Simulation summary

| Formula | Symmetry | System | measured | Method | Remark | Result |
|---|---|---|---|---|---|---|
| LiCa2AgCl6 | R3 | at a pressure of 2 GPa | - | HSE | - | calculated band gap 5.38 eV |
| BaSrAl4S4Se4 | C222 | - | - | LDA | - | calculated band gap 3.07 eV |
| ordered MnIn0.5Ga0.5 | P4/mmm | - | - | GGA-PBEsol | - | lowest optical phonon at the zone centre (negative if imaginary) 126.4 cm⁻¹ |
| zircon GdVO4 | - | - | volume = 13.86 Å³/atom (293 K, diffraction) | PET-OMat-S (machine-learned potential) | - | volume 14.2 Å³ per atom |
| CsCl3 | R-3m | - | - | PET-OMat-S (machine-learned potential) | - | energy of formation -1.26 eV per atom |
| TiMo2TaO8 | P-6m2 | - | - | rev-vdW-DF2 | - | volume 11.7 Å³ per atom |
| BaSr4Y4 | I4/mmm | - | - | TM | doubtful: it includes the strain energy of another functional's geometry | energy of formation 0.27 eV per atom |
| ordered Cu5Al0.5In0.5 | P-62m | - | - | LDA | - | energy of formation -0.04 eV per atom |
| FePtAgCu | I-4m2 | - | - | MACE-MPA-0 (machine-learned potential) | - | volume 14.4 Å³ per atom |
| Na3TaF8 | C2/c | - | - | r²SCAN | - | shortest distance from Ta to its first shell of neighbours 1.991 Å; longest distance from Ta to its first shell of neighbours 2.052 Å |
| Cu3CS4 | I-42m | - | - | r²SCAN | - | volume 15.3 Å³ per atom |
| RbFeF6 | R-3m | - | - | PET-OMat-S (machine-learned potential) | - | lowest optical phonon at the zone centre (negative if imaginary) -797.1 cm⁻¹ |
| MgCdCo2Ni2In2 | P-4m2 | - | - | r²SCAN | - | net moment 0.36 μB per atom |
| C2N2S2Se | Pnma | at a pressure of 1.5 GPa | - | rVV10 | - | mean electron mass 0.71 electron masses |
| Ca2Al3GaSe8 | Pm | - | - | vdW-DF-C09 | - | hole mass (harmonic mean over directions) 0.606 m_e |
| CuHfNS | R-3m | - | - | PET-OMat-S (machine-learned potential) | - | lowest optical phonon at the zone centre (negative if imaginary) 71.80 cm⁻¹ |
| Ge2N2O | Imm2 | (100) biaxial strain, ε_∥ = +2%, ε_⊥ = 0 | - | r2SCAN+rVV10 | - | hole mass (harmonic mean over directions) 1.312 m_e; energy relative to the unstrained cell 5.216 meV/atom; mean in-plane stress, positive in tension 3.499 GPa |
| MgGa2Se4 | R3m | - | - | LDA | - | density of states within about 0.4 eV of the Fermi level 0.324 states/eV per atom |
| ScAl4N5 | Immm | -3.6% biaxial strain in the (001) plane | - | GGA-PBEsol | - | mean electron mass 0.45 electron masses |
| Si2C3 | Imma | biaxially strained by +2.4% in the (010) plane | - | rVV10 | - | energy relative to the unstrained cell 21.80 meV/atom; mean in-plane stress, positive in tension 12.20 GPa |
| CdSbTe2Cl | C2/m | - | - | HSE12 | - | volume 32.2 Å³ per atom |
| Bi2Te3 | P-3m1 | +1% biaxial strain in the (0001) plane | - | GFN1-xTB (tight binding) | - | energy relative to the unstrained cell 0.856 meV/atom; mean in-plane stress, positive in tension 0.445 GPa |
| TiS2 | - | freestanding sheet | - | r²SCAN | - | ionization potential 6.10 eV |
| BiSeO | I4/mmm | - | - | GGA-PBEsol | without LO-TO splitting | top optical phonon 389 cm⁻¹ |